Simulation summary

A film with its surfaces parallel to the (110) planes of disodium telluride (about 8 Å thick) was studied in HSE06@PBE, where its calculated Eg^dir equals 2.730 eV.
SiGe (space group Pmma) was studied in HSEsol, where its calculated Eg^dir equals 1.110 eV.
Within PBE, an InGaAlAs3(11-20) slab (space group No. 156) (6.2 Å film) is found to have a calculated Eg^dir of 0.701 eV.
The (101) surface of Bi2O2Te (space group I4/mmm) (7.6 Å film) was studied in PBE, where its calculated Eg^dir equals 1.157 eV.
a WZ gallium(III) arsenide(11-20) slab (8.0 Å film) was studied in HSE06@PBE, where its calculated Eg^dir equals 2.179 eV. In the lab, bulk GaAs (F-43m) shows a band gap of 1.4 eV (300 K).
Within PBE, BeMgO2 (space group No. 156) is found to have a calculated Eg^dir of 4.481 eV.
dibasic lead sulfate (Pb3SO6) (space group No. 11) was studied in r²SCAN, where its calculated Eg^dir equals 3.294 eV.
a Pb2SSe(10-10) slab (space group No. 166) (3.7 Å film) was studied in PBEsol, where its calculated Eg^dir equals 0.919 eV. In experiments on bulk PbS0.5Se0.5 (alloy, Fm-3m), the band gap is 0.33 eV (300 K).
A 2D sheet of beta-gallium(II) selenide (1 layer) was studied in PBE0@PBE, where its calculated Eg^dir equals 3.654 eV. In the lab, bulk GaSe (P63/mmc) shows a smallest direct gap of 1.97 eV (powder, diffuse reflectance).
Within r²SCAN, a brookite titania(010) slab (space group No. 61) (4.6 Å film) is found to have a calculated Eg^dir of 3.866 eV. Experiment gives bulk TiO2 (brookite, Pbca) a band gap of 3.2 eV (direct).
a zinc-blende gallium(III) nitride(110) slab (space group No. 216) (7.9 Å film) was studied in PBE0@PBE, where its calculated Eg^dir equals 3.634 eV. Measurements on bulk GaN (cubic, F-43m) find a band gap of 3.3 eV.
a CdZnS2(11-20) slab (space group No. 160) (4.0 Å film) was studied in PBE+D3(BJ), where its calculated Eg^dir equals 2.615 eV.
Within HSE06@PBE, an Ag4WO4(110) slab (space group No. 139) (9.9 Å film) is found to have a calculated Eg^dir of 1.131 eV.
Within HSE06, an InAlO3(11-20) slab (space group No. 161) (7.8 Å film) is found to have a calculated Eg^dir of 3.155 eV.
Within RPBE, a β-gallia(100) slab (space group No. 12) (17.9 Å film) is found to have a calculated Eg^dir of 2.376 eV. In the lab, bulk Ga2O3 (β, C2/m) shows a smallest direct gap of 4.9 eV (ARPES).
Within HSEsol, a germanium-I(001) slab (5.8 Å film, hydrogen-capped) is found to have a calculated Eg^dir of 2.523 eV.
Within PBE, a ScAlN2(110) slab (space group No. 123) (6.4 Å film) is found to have a calculated Eg^dir of 1.163 eV.
A sheet of CdTeMoO6 (space group P-421m) (1 layer) was studied in PBE0@PBE, where its calculated Eg^dir equals 5.593 eV. In the lab, bulk CdTeMoO6 (tetragonal, P-421m) shows a band gap of 3.59 eV.
Within HSE06@PBE, In2Si2O7 (space group C2/m) is found to have a calculated Eg^dir of 4.503 eV.
The (110) surface of CsTlClI (space group P4mm) (3.4 Å film) was studied in r²SCAN, where its calculated Eg^dir equals 3.279 eV.
Within HSE06@PBE, a (110) slab of orthorhombic tridymite (silicon dioxide) (space group No. 20) (13.2 Å film) is found to have a calculated Eg^dir of 3.499 eV. Measurements on bulk SiO2 (P42/mnm) find an optical gap of 8.75 eV (single crystal, 290 K, optical absorption threshold).
a rock-salt magnesium sulphide(110) slab (20.1 Å film) was studied in r²SCAN, where its calculated Eg^dir equals 2.335 eV.
a β-trisilicon tetranitride(0001) slab (space group No. 176) (7.3 Å film) was studied in LDA, where its calculated Eg^dir equals 1.813 eV. Experimentally, bulk Si3N4 (c (cubic), Fd-3m) has a band gap of 4.8 eV.
Within r²SCAN, a lithium indate(11-20) slab (space group No. 166) (6.4 Å film) is found to have a calculated Eg^dir of 2.031 eV.